Calculated properties

Cd1 Mg4 Pt2 in R-3m was studied in r²SCAN, where its average volume per atom equals 18 Å3/atom.
Na3Zn2SbO6 in C2/m was studied in r²SCAN, where its average volume per atom equals 11 Å3/atom.
N2 O1 S3 in Cc was studied in r2SCAN+rVV10, where its average volume per atom equals 18 Å3/atom.
Pr1 Sb1 Te1 in P4/nmm was studied in r2SCAN+rVV10, where its average volume per atom equals 30 Å3/atom.
Within r²SCAN, Ca1 O3 Sn2 in Pnma is found to have an average volume per atom of 19 Å3/atom.
Bi2 Sn3 Te6 in R-3m was studied in r2SCAN+U, where its average volume per atom equals 34 Å3/atom.
Ba1 Fe4 Gd1 O7 in P2₁ was studied in r2SCAN+U, where its average volume per atom equals 14 Å3/atom.
Within r²SCAN, Ca1 Ge1 Mn1 in P4/nmm is found to have an average volume per atom of 21 Å3/atom. Experimentally, Ca1 Ge1 Mn1 (P4/nmm) has a volume of 21.68 Å³/atom (diffraction).
Ca3 O12 Ti4 Y1 in Pm was studied in r2SCAN+rVV10, where its average volume per atom equals 11 Å3/atom.
Within r2SCANh, ordered Ba₀.₇₅Sr₀.₂₅O in Pm-3m is found to have an average volume per atom of 20 Å3/atom.
Within r2SCAN+rVV10, Ba2 O3 Zn1 in C2/c is found to have an average volume per atom of 17 Å3/atom. Experimentally, it has a volume of 17.36 Å³/atom (diffraction).
K2 Te2 Zn1 in Ibam was studied in HSE, where its average volume per atom equals 36 Å3/atom.
dichromium carbide in Pnnm was studied in r²SCAN, where its average volume per atom equals 11 Å3/atom.
Fe2 Pd5 in I4/mmm was studied in r²SCAN, where its average volume per atom equals 14 Å3/atom.
Within r²SCAN, Cu2 Hf1 In1 in Fm-3m is found to have an average volume per atom of 16 Å3/atom.
Within r2SCAN+U, MgMnO4 in Cmcm is found to have an average volume per atom of 12 Å3/atom.
Cu4 Te4 Zr1 in P-43m was studied in r²SCAN, where its average volume per atom equals 25 Å3/atom.
Within r²SCAN, Al1 Ru3 Si2 in Pmma is found to have an average volume per atom of 13 Å3/atom.
Within r²SCAN, Cd1 Mg5 O6 in P-3m1 is found to have an average volume per atom of 10 Å3/atom.
Within r2SCAN+rVV10, Er3 Te2 Tl1 in Immm is found to have an average volume per atom of 28 Å3/atom.
La4N3H in R-3m was studied in r²SCAN, where its average volume per atom equals 19 Å3/atom.
Zn2Sn2SbP3 in P2221 was studied in r²SCAN, where its average volume per atom equals 25 Å3/atom.
Within HSE, Ga1 O6 Ta1 Ti1 in P4₂nm is found to have an average volume per atom of 11 Å3/atom.
Within HSEsol, HgBeTe2 in I-42d is found to have an average volume per atom of 27 Å3/atom.